DFT results

hexagonal zirconium(II) oxide by HSE03 -> average DOS within approximately ±0.2 eV of the Fermi level 0.021 states/eV per atom
TiAg3S4 (P-43m), on the lattice of TiAg3Se4 by PBEsol -> average DOS within approximately ±0.2 eV of the Fermi level 0.595 states/eV per atom
Ti2Mo2GeSi (P4mm, No. 99), in the Ti2V2GeSi lattice by r2SCAN -> average DOS within approximately ±0.2 eV of the Fermi level 0.553 states/eV per atom, Drude plasma energy ħω_p averaged over directions 4.914 eV, basal-plane Drude plasma energy ħω_p 5.558 eV, intraband plasma frequency ω_p (E ∥ c) 3.265 eV, (ρλ)_avg over directions 10.74 10⁻¹⁶ Ω m², in-plane ρλ product 8.791 10⁻¹⁶ Ω m²
YZnGa5 (P4/mmm, No. 123) by HSE06 -> average DOS within approximately ±0.2 eV of the Fermi level 0.262 states/eV per atom
Sc2Ru2Al (Immm), +1.6% biaxial strain in the (001) plane by OFR2 -> average DOS within approximately ±0.2 eV of the Fermi level 0.630 states/eV per atom
MgScHf (I4mm, No. 107) by PBEsol -> average DOS within approximately ±0.2 eV of the Fermi level 0.776 states/eV per atom, avg. Fermi velocity v_F 2.746 10⁵ m/s, Voigt–Reuss–Hill shear modulus 40.17 GPa, VRH-averaged elastic modulus E 99.70 GPa, c11 126.9 GPa, c12 25.89 GPa
TiRh2Zn (Fm-3m, No. 225) by revTPSS -> average DOS within approximately ±0.2 eV of the Fermi level 0.144 states/eV per atom
BaAgSb (P-6m2, No. 187) by LDA -> average DOS within approximately ±0.2 eV of the Fermi level 0.262 states/eV per atom, avg. Fermi velocity v_F 2.208 10⁵ m/s
Ag4LaY (F-43m, No. 216) by mBEEF -> average DOS within approximately ±0.2 eV of the Fermi level 0.923 states/eV per atom
Sc3Ir2Cu (Cmmm, No. 65) by LDA -> average DOS within approximately ±0.2 eV of the Fermi level 0.543 states/eV per atom
YSc3Pd4 (P4/mmm) by AM05 -> average DOS within approximately ±0.2 eV of the Fermi level 0.690 states/eV per atom
Zr5Al (Cmmm, No. 65), in the Zr5In lattice by HSE06 (remark: doubtful: the average over energy may be far from the value at the Fermi level itself, and can even change the other way) -> average DOS within approximately ±0.2 eV of the Fermi level 0.895 states/eV per atom
ruthenia (RuO2) (P42/mnm, No. 136), under biaxial strain of +3% in the (110) plane by r2SCAN -> average DOS within approximately ±0.2 eV of the Fermi level 0.522 states/eV per atom, Drude plasma energy ħω_p averaged over directions 3.311 eV, (ρλ)_avg over directions 15.01 10⁻¹⁶ Ω m², strain energy 37.43 meV atom⁻¹, mean in-plane stress (negative in compression) 18.13 GPa [observed: unstrained RuO2 (P42/mnm): plasma energy 5.22 eV (Drude term of Drude-Lorentz fit, bulk)]
Au2AgIn (P4/mmm, No. 123) by r2SCAN -> average DOS within approximately ±0.2 eV of the Fermi level 0.316 states/eV per atom, avg. Fermi velocity v_F 11.13 10⁵ m/s, Drude plasma energy ħω_p averaged over directions 8.554 eV, basal-plane Drude plasma energy ħω_p 8.771 eV, intraband plasma frequency ω_p (E ∥ c) 8.102 eV, (ρλ)_avg over directions 8.866 10⁻¹⁶ Ω m²
ScHfTi2N4 (P2/m) by MS2 -> average DOS within approximately ±0.2 eV of the Fermi level 0.349 states/eV per atom
MgPtCuIn (F-43m, No. 216) by WC -> average DOS within approximately ±0.2 eV of the Fermi level 0.295 states/eV per atom, avg. Fermi velocity v_F 11.25 10⁵ m/s
Pd2AuAl3 (P4/mmm, No. 123), in the Pd2NiAl3 lattice by r2SCAN+rVV10 -> average DOS within approximately ±0.2 eV of the Fermi level 0.224 states/eV per atom
Pd3Ag3Sn2 (P-6m2, No. 187) by HSE06 -> average DOS within approximately ±0.2 eV of the Fermi level 0.289 states/eV per atom
SnGe3C2 (Cm, No. 8), at 4 GPa by PBEsol (remark: doubtful) -> average DOS within approximately ±0.2 eV of the Fermi level 0.286 states/eV per atom
Sc2S (P-3m1) by r2SCAN -> average DOS within approximately ±0.2 eV of the Fermi level 0.994 states/eV per atom, avg. Fermi velocity v_F 2.389 10⁵ m/s
CaIrCu (Imma), on the lattice of CaIrPd by vdW-DF-cx -> average DOS within approximately ±0.2 eV of the Fermi level 0.738 states/eV per atom
PbSi3C6 (Cm, No. 8), at 10 GPa by r2SCAN+SOC -> average DOS within approximately ±0.2 eV of the Fermi level 0.156 states/eV per atom
HgSbAs (P3m1, No. 156) by optB86b-vdW -> average DOS within approximately ±0.2 eV of the Fermi level 0.297 states/eV per atom, avg. Fermi velocity v_F 8.195 10⁵ m/s
VGeO4 (I-4), -3% uniaxial strain along [001] by PBEsol -> average DOS within approximately ±0.2 eV of the Fermi level 0.470 states/eV per atom, spin polarization P close to the Fermi level 99.97 %, largest atomic spin magnetic moment 0.738 μB, strain energy 1.925 meV atom⁻¹, uniaxial stress (tension positive) -0.961 GPa
NbMo2 (Cmcm), at 6 GPa by r2SCAN -> average DOS within approximately ±0.2 eV of the Fermi level 0.478 states/eV per atom
LaAl2Si2 (P-3m1, No. 164), under biaxial strain of +2% in the (0001) plane by PBEsol+SOC -> average DOS within approximately ±0.2 eV of the Fermi level 0.387 states/eV per atom
Ba3CaAu (Pm-3m, No. 221) by WC+SOC -> average DOS within approximately ±0.2 eV of the Fermi level 0.851 states/eV per atom
B19 WIr (Pmma, No. 51) by r2SCAN -> average DOS within approximately ±0.2 eV of the Fermi level 0.594 states/eV per atom, avg. Fermi velocity v_F 5.677 10⁵ m/s, Drude plasma energy ħω_p averaged over directions 6.716 eV, (ρλ)_avg over directions 7.448 10⁻¹⁶ Ω m²
ZrAl3-type Pd3In by HSE06 -> average DOS within approximately ±0.2 eV of the Fermi level 0.131 states/eV per atom
body-centered cubic molybdenum, -0.5% uniaxial deformation along [110] by LDA (VWN) -> average DOS within approximately ±0.2 eV of the Fermi level 0.633 states/eV per atom, avg. Fermi velocity v_F 7.879 10⁵ m/s, Drude plasma energy ħω_p averaged over directions 8.694 eV, (ρλ)_avg over directions 5.968 10⁻¹⁶ Ω m² [observed: Mo (Im-3m): product of resistivity and mean free path 6.2 10⁻¹⁶ Ω m² (film, 295 K, by Fuchs' model, Fuchs-Sondheimer fit of resistivity against thickness); unstrained Mo (Im-3m): plasma energy 5.78 eV (from infrared Drude fit, optical)]
PtCu3 (Cmmm) by HISS -> average DOS within approximately ±0.2 eV of the Fermi level 0.211 states/eV per atom, avg. Fermi velocity v_F 10.20 10⁵ m/s
CaRhP (P63/mmc, No. 194) by HSE06 -> average DOS within approximately ±0.2 eV of the Fermi level 0.490 states/eV per atom